Calculated properties

With r²SCAN, we obtain for Au9CuAg2 (Cmmm) (at 4 GPa) a lattice constant a of 3.988 Å, a lattice constant b of 12.21 Å, a lattice constant c of 8.173 Å, a density of 17.12 g/cm³, a mean distance to the nearest neighbour of 2.812 Å and a shortest distance from Cu to its first shell of neighbours of 2.782 Å.
Calculations on Cs$_4$SnPb$_3$Br$_{12}$ (I4/m, No. 87) with HSE yield a lattice constant a of 11.67 Å, a lattice constant c of 12.01 Å, a density of 4.529 g/cm³ and a mean distance to the nearest neighbour of 3.134 Å.
With r²SCAN, we obtain for rosiaite (PbSb$_2$O$_6$) a lattice constant a of 5.318 Å, a lattice constant c of 5.405 Å, a density of 6.857 g/cm³, a mean distance to the nearest neighbour of 2.062 Å, a shortest distance from Pb to its first shell of neighbours of 2.572 Å and a longest distance from Pb to its first shell of neighbours of 2.572 Å. Experimentally, it has a = 5.298, c = 5.375 Å (hexagonal, X-ray diffraction).
With HSE06+D3, we obtain for H3Se2 (P1) (at 3 GPa) a lattice constant a of 3.957 Å, a lattice constant b of 5.308 Å, a lattice constant c of 7.174 Å, a density of 3.698 g/cm³, a mean distance to the nearest neighbour of 1.477 Å and a shortest distance from Se to its first shell of neighbours of 1.465 Å.
With HSE06+D3, we obtain for C$_{18}$H$_{12}$Br$_4$ (P$\bar{1}$, No. 2) (+1.2% biaxial strain parallel to (001)) a lattice constant a of 7.420 Å, a lattice constant b of 7.626 Å, a lattice constant c of 8.971 Å, a density of 1.998 g/cm³, a mean distance to the nearest neighbour of 1.232 Å and a shortest distance from H to its first shell of neighbours of 1.080 Å.
With r²SCAN, we obtain for Pd$_4$CuAgSn$_2$ (P4/nmm, No. 129) (at 16 GPa) a lattice constant a of 4.322 Å, a lattice constant c of 12.68 Å, a density of 11.70 g/cm³, a mean distance to the nearest neighbour of 2.664 Å, a shortest distance from Pd to its first shell of neighbours of 2.630 Å and a longest distance from Pd to its first shell of neighbours of 3.305 Å.
Calculations on SnTiSe4 (P-42c) with r²SCAN yield a lattice constant a of 5.835 Å, a lattice constant c of 10.60 Å, a density of 4.441 g/cm³, a mean distance to the nearest neighbour of 2.428 Å, a shortest distance from Se to its first shell of neighbours of 2.403 Å and a longest distance from Se to its first shell of neighbours of 2.553 Å.
With r²SCAN, we obtain for NaTiS$_2$ (P$\bar{3}$m1, No. 164) (at 10 GPa) a lattice constant a of 3.379 Å, a lattice constant c of 6.523 Å, a density of 3.474 g/cm³, a mean distance to the nearest neighbour of 2.485 Å, a shortest distance from Ti to its first shell of neighbours of 2.423 Å and a longest distance from Ti to its first shell of neighbours of 2.423 Å.
Calculations on Mo3VSe3Te5 (P3m1) (at 6 GPa) with r2SCAN+rVV10 yield a lattice constant a of 3.389 Å, a lattice constant c of 25.83 Å, a density of 7.843 g/cm³, a mean distance to the nearest neighbour of 2.593 Å, a shortest distance from Se to its first shell of neighbours of 2.456 Å and a longest distance from Se to its first shell of neighbours of 2.528 Å.
Calculations on TaMoRuCo4Rh (Amm2) with r²SCAN yield a lattice constant a of 4.178 Å, a lattice constant b of 5.253 Å, a lattice constant c of 9.037 Å, a density of 12.00 g/cm³, a mean distance to the nearest neighbour of 2.522 Å and a shortest distance from Mo to its first shell of neighbours of 2.536 Å.
With HSE06+D3, we obtain for C$_{12}$H$_{14}$N$_4$O$_2$ (P2$_1$/c, No. 14) (at 6 GPa) a lattice constant a of 7.860 Å, a lattice constant b of 7.711 Å, a lattice constant c of 8.727 Å, a density of 1.792 g/cm³, a mean distance to the nearest neighbour of 1.146 Å and a shortest distance from C to its first shell of neighbours of 1.074 Å. When C12H14N4O2 (P21/c) is measured, a = 8.165, b = 8.7 Å (288 K, X-ray diffraction, on the paper's own axes).
With r²SCAN, we obtain for RbLiIrCl$_6$ (P312, No. 149) a lattice constant a of 6.311 Å, a lattice constant c of 7.387 Å, a density of 3.241 g/cm³ and a mean distance to the nearest neighbour of 2.459 Å.
With rVV10, we obtain for ErSeI (Pmmn, No. 59) (remark: not the ground state; doubtful: the run may have ended in a false, metastable or unconverged electronic or spin state) a lattice constant a of 4.223 Å and a lattice constant c of 8.671 Å.
Calculations on BaLa2MgS5 (I4/mcm) (-2% uniaxial strain along [110]) with r²SCAN yield a lattice constant a of 7.961 Å, a lattice constant c of 14.04 Å, a density of 4.480 g/cm³, a mean distance to the nearest neighbour of 2.643 Å, a shortest distance from Ba to its first shell of neighbours of 3.403 Å and a longest distance from Ba to its first shell of neighbours of 3.509 Å.
With HSE, we obtain for SrTiPb$_2$O$_6$ (F$\bar{4}$3m, No. 216) a lattice constant a of 8.119 Å, a density of 8.016 g/cm³ and a mean distance to the nearest neighbour of 2.146 Å.
Calculations on Np (Im$\bar{3}$m, No. 229) with r²SCAN yield a lattice constant a of 3.249 Å, a density of 22.96 g/cm³ and a mean distance to the nearest neighbour of 2.813 Å. In the lab, Np (Pnma) shows a density of 20.4 g/cm³ (298 K).
With r²SCAN, we obtain for TiTa2Mo (Immm) a lattice constant a of 3.250 Å, a lattice constant b of 4.626 Å, a lattice constant c of 9.134 Å, a density of 12.23 g/cm³, a mean distance to the nearest neighbour of 2.730 Å and a shortest distance from Mo to another atom of 2.698 Å.
With HSE, we obtain for Sr$_2$TaNO$_3$ (Immm, No. 71) (+3% biaxial strain parallel to (001)) a lattice constant a of 4.124 Å, a lattice constant b of 4.175 Å, a lattice constant c of 12.43 Å, a density of 6.491 g/cm³, a mean distance to the nearest neighbour of 2.146 Å and a shortest distance from N to its first shell of neighbours of 2.087 Å.
Calculations on Hf$_4$Pt$_3$Pd (Pm, No. 6) with r²SCAN yield a lattice constant a of 5.420 Å, a lattice constant b of 4.294 Å, a lattice constant c of 6.722 Å, a density of 15.68 g/cm³, a mean distance to the nearest neighbour of 2.749 Å and a β of the conventional cell of 107.9 °.
With GGA-PBEsol, we obtain for Cd2Hg2ZnTe5 (I-4m2) a lattice constant a of 4.541 Å, a lattice constant c of 32.08 Å, a density of 6.675 g/cm³ and a mean distance to the nearest neighbour of 2.765 Å.
With r²SCAN, we obtain for Sc$_5$Co$_4$Pd (P4/mmm, No. 123) a lattice constant a of 3.093 Å, a lattice constant c of 16.23 Å, a density of 6.063 g/cm³, a mean distance to the nearest neighbour of 2.701 Å, a shortest distance from Pd to its first shell of neighbours of 2.857 Å and a longest distance from Pd to its first shell of neighbours of 3.384 Å.
Calculations on NiCu$_6$ (Fmmm, No. 69) with r²SCAN yield a lattice constant a of 2.707 Å, a lattice constant b of 4.087 Å, a lattice constant c of 28.62 Å and a density of 9.230 g/cm³.
Calculations on FeRu$_4$In$_5$ (P4/mmm, No. 123) (at 5 GPa) with GGA-PBEsol yield a lattice constant a of 3.167 Å, a lattice constant c of 15.57 Å, a density of 10.99 g/cm³, a mean distance to the nearest neighbour of 2.720 Å, a shortest distance from In to its first shell of neighbours of 2.701 Å and a longest distance from In to its first shell of neighbours of 3.167 Å.
Calculations on CeAg2In Heusler compound with GGA-PBEsol yield a lattice constant a of 6.994 Å, a density of 9.137 g/cm³ and a mean distance to the nearest neighbour of 3.029 Å. As measured, CeAg2In (Fm-3m) has a = 7.108 Å (L21 type (Heusler)).